First-principles data

compound & space group & system & method & remark & calculated energy gap [eV] & measured \\
\hline
SbH4I & P4/nmm & - & vdW-DF3-opt2 & - & 3.0 & - \\
C2NbTa & R3m & - & DFT-PBEsol & - & 0.0 & - \\
BaNiO5Yb2 & - & (100)-oriented slab, roughly 7 Å in thickness, outermost Ni sites occupied by Co & DFT-PBEsol & doubtful & 0.0 & - \\
AgAuK2S2 & C2/m & - & DFT (r2SCAN) & - & 2.4 & - \\
AgSe4SiSn & C2 & - & hybrid DFT (HSE06) & - & 0.0 & - \\
Nb3S8Ta & R-3m & - & HSE06+D3(BJ) & - & 0.0 & - \\
C2NZr6 & P4_2/mnm & - & HISS & - & 0.0 & - \\
(010)-oriented As2SSc3 surface & Immm & 10.7 Å thick film & DFT (r2SCAN) & - & 0.0 & - \\
C2Mo2NbW & P2_1 & - & r2SCAN+D3(BJ) & - & 0.0 & - \\
(010)-oriented BaInPt2Sn surface & P2_1/m & 4.7 Å thick film & r2SCAN+SOC & - & 0.0 & - \\
Al2Mo3W2 & R-3m & - & DFT-PBEsol & - & 0.0 & - \\
HI2La & Cmcm & - & B3LYP & - & 4.6 & - \\
SnTe & Pnma & free-standing 2D crystal, 1-layer slab & hybrid DFT (HSE06) & - & 1.1 & SnTe (ferroelectric distorted rock salt, 1 unit cell thick, Fm-3m): band gap = 1.5 eV (few layers, film, 0.63 nm, (001) face, 4.7 K, scanning tunneling spectroscopy) \\
(100)-oriented MoNi2Si2 surface & P4/mbm & 6.7 Å thick film & hybrid DFT (HSE06) & - & 0.0 & - \\
(11-20)-oriented LuPPt surface & P-6m2 & 8.1 Å thick film & HSE12s+SOC & - & 0.0 & - \\
(11-20)-oriented CuPY surface & P-6m2 & 9.7 Å thick film & HISS & - & 0.0 & - \\
CuBiS2 & R-3m & (11-20) surface, 4.2 Å film & hybrid DFT (HSE06) & - & 2.9 & bulk CuBiS2 (Pnma): band gap = 1.65 eV \\
Ta5Ru & - & (010) film, about 14 Å thick ({110} on the underlying cubic axes) & DFT-PBEsol & - & 0.0 & - \\
RuInI6 & C2 & - & PBEsol+DMFT & - & 0.0 & - \\
(100)-oriented AgAu4Sn surface & C2/m & 9.6 Å thick film & HISS & - & 0.0 & - \\
MgZnS2 & Pmn21 & (110) surface, 10.1 Å film & GLLB-SC & - & 5.0 & - \\
(001)-oriented GePtYb surface & Pnma & 14.9 Å thick film & DFT-PBEsol & - & 0.0 & bulk GePtYb (Pnma): band gap = 0 eV (a metal, no gap) \\
Li2AgAsS4 & I-42m & - & DFT-PBEsol & - & 1.3 & - \\
MoInO4 & P21/c & - & HSEsol & - & 0.7 & - \\
(010)-oriented I2PdSe surface & P-1 & 12.7 Å thick film & DFT (r2SCAN) & - & 0.0 & - \\
KMnCl3 & P4/mbm & - & hybrid DFT (HSE06) & not the ground state & 3.9 & - \\
(11-20)-oriented BaF6Os surface & R-3 & 7.5 Å thick film & DFT-PBEsol & doubtful: the gap is so narrow that the bands may be crossed or inverted & 0.1 & - \\
V4AgTe8 & F-43m & (001) surface, 10.9 Å film & DFT (r2SCAN) & - & 0.0 & - \\
(001)-oriented MgRh4Se8 surface & F-43m & 10.4 Å thick film & hybrid DFT (HSE06) & - & 0.0 & - \\
(001)-oriented Np surface & Pnma & 8.3 Å thick film & hybrid DFT (HSE06) & - & 0.0 & bulk Np (Pnma): band gap = 0 eV (a metal, no gap) \\
(111)-oriented antifluorite GeMg2 surface & - & 14.7 Å thick film & PBEsol+D3(BJ) & - & 0.4 & bulk GeMg2 (Fm-3m): band gap = 0.57 eV (optical indirect gap) \\
TiHf5Zr3 & P-62m & - & r2SCAN+rVV10 & - & 0.0 & - \\